Simulation summary

Calculations on a 2D sheet of TaHfS2Te2 (+0.5% in-plane biaxial strain) with DFT (r2SCAN) yield a work function of 4.68 eV.

With DFT-PBE, we obtain for a 2D sheet of MoSTe (+2% in-plane biaxial strain) (remark: doubtful) a valence band maximum below the vacuum level of 4.32 eV.

With DFT (r2SCAN), we obtain for NiCoGe2 (space group No. 26) ((100) plane strained biaxially by +2%, remaining dimensions unchanged) a calculated E_g of 0.00 eV.

With DFT-PBE, we obtain for InGaAsSb (space group Pmm2) a lowest optical-branch frequency at the BZ center (negative for an imaginary mode) of 48.99 cm⁻¹.

Calculations on laurionite (HPbOCl) with rev-vdW-DF2 yield an electron effective mass m* of 0.86 m_e.

Calculations on W3Ge2Si4 (space group No. 8) (P = 2 GPa) with DFT-PBEsol yield a mean density of states in a window of roughly ±0.2 eV centred on E_F of 0.118 states/eV per atom.

Calculations on Al2YLaO6 (space group No. 155) (-1.2% (0001) biaxial strain) with DFT-PBE yield a cell parameter a of 5.298 Å, a cell parameter along the c axis of 13.08 Å, a ρ_calc of 5.920 g/cm^3, an average nearest-neighbor distance ⟨d_NN⟩ of 1.989 Å, a distance from yttrium to the closest atom in its first coordination shell of 2.276 Å and a maximum first-shell bond length around yttrium of 2.276 Å.

With SevenNet-l3i5 (machine-learned potential), we obtain for W2GeSi3 (space group No. 6) (remark: without LO-TO splitting) a top zone-centre optical mode of 465 cm⁻¹.

With optB88-vdW, we obtain for NbSSe (space group R3m) (on the lattice of MoSSe) a mean density of states in a window of roughly ±0.2 eV centred on E_F of 0.889 states/eV per atom, a ⟨v_F⟩ of 2.299 10⁵ m/s, a G_VRH of 24.65 GPa, a VRH Young's modulus of 65.10 GPa, an elastic tensor component C11 of 190.4 GPa and an elastic tensor component C12 of 70.88 GPa.

Calculations on PbCdSe2 (space group Cm) with rev-vdW-DF2 yield a volume per atom of 27.5 A^3/atom.

Calculations on AlInPSb (space group No. 25) (-2% (001) biaxial strain) with DFT-PBE yield a lowest optical-branch frequency at the BZ center (negative for an imaginary mode) of 63.29 cm⁻¹.

Calculations on TiHfSi2O8 (space group No. 119) with DFT-PBE (remark: doubtful) yield an electron effective mass m* of 3.51 m_e.

Calculations on EuBaHfTiO6 (space group F-43m) (-1% biaxial strain in the (001) plane) with DFT-PBE yield a maximum atom-resolved spin moment of 6.569 μ_B, an E(ε) − E(0) of 3.276 meV per atom and a mean in-plane stress (negative in compression) of -3.665 GPa.

With optB88-vdW, we obtain for aluminum orthotantalate (space group No. 65) a calculated E_g of 1.82 eV.

Calculations on Ta4Co2K2O13 (space group No. 12) with DFT (r2SCAN) yield a maximum atom-resolved spin moment of 2.680 μ_B.

As measured, unstrained CuScO2 (P63/mmc) has a volume of 12.78 Å³/atom (200 K, diffraction). Calculations on hexagonal delafossite CuScO2 (+1.2% (10-10) biaxial strain) with rigid-ion Morse (force field) yield a volume per atom of 12.9 A^3/atom.

With RPBE, we obtain for VIrSr2O6 (space group No. 87) a calculated E_g of 0.26 eV.

Calculations on AgAlS2 (space group P3m1) (+2% uniaxial strain along [1-100], other dimensions held) with DFT-PBEsol (remark: doubtful) yield a reciprocal of the direction-averaged inverse hole effective mass of 0.803 m_e.

Calculations on GeSi5N8 (space group No. 6) ((001) plane strained biaxially by +1.5%, remaining dimensions unchanged) with DFT-PBE yield a calculated direct band gap of 3.816 eV.

With DFT-PBE, we obtain for 1T-palladium ditelluride (+1% (0001) biaxial strain) (remark: without LO-TO splitting) a top zone-centre optical mode of 170 cm⁻¹.

Calculations on AlIn5P5As (space group No. 156) (uniaxially strained by +0.8% along [1-100]) with DFT (r2SCAN) yield a reciprocal of the direction-averaged inverse hole effective mass of 0.206 m_e, an E(ε) − E(0) of 0.478 meV per atom and a σ (uniaxial, tension positive) of 0.759 GPa.

As measured, Co (Fm-3m) has a volume of 11.13 Å³/atom (291 K, diffraction). With DFT-PBEsol, we obtain for dhcp cobalt metal a volume per atom of 10.4 A^3/atom.

Calculations on IrNb (space group No. 51) (with the lattice vectors of WIr) with DFT-PBEsol yield a mean density of states in a window of roughly ±0.2 eV centred on E_F of 0.920 states/eV per atom, a Drude plasma energy ħω_p averaged over directions of 6.841 eV and a direction-averaged ρλ of 6.474 10⁻¹⁶ Ω m².

With DFT (LDA), we obtain for Zn3S2Se (space group No. 119) ((001) plane strained biaxially by -1.5%, remaining dimensions unchanged) an electron effective mass m* of 0.14 m_e.

With Tersoff (force field), we obtain for silicon(IV) oxide (space group No. 74) (+1.6% (100) biaxial strain) a lowest optical-branch frequency at the BZ center (negative for an imaginary mode) of -177.5 cm⁻¹.

With DFT-PBE, we obtain for Sn6Cu6V (space group No. 65) a volume per atom of 18.3 A^3/atom.

Calculations on barium monoferrite (space group No. 182) with DFT-PBE yield a calculated direct band gap of 1.901 eV.

With mBJ, we obtain for GeTiO4 (space group Cmmm) a calculated E_g of 2.48 eV.

Calculations on a sheet of Zr2Se3Te (on the lattice of Mo2Se3Te) with DFT-PBE yield a DOS(E_F) of 0.594 states/eV per atom.

Calculations on BaCaHfSnO6 (space group F-43m) with LAK (remark: doubtful: it includes the strain energy of another functional's geometry) yield an E_f of -3.07 eV/atom.

Calculations on Ru2LaGe2 (space group No. 139) with DFT (LDA) yield a mean density of states in a window of roughly ±0.2 eV centred on E_F of 0.462 states/eV per atom.

Calculations on Cd2SSe (space group P-4m2) with AM05 yield an E_f of -0.60 eV/atom.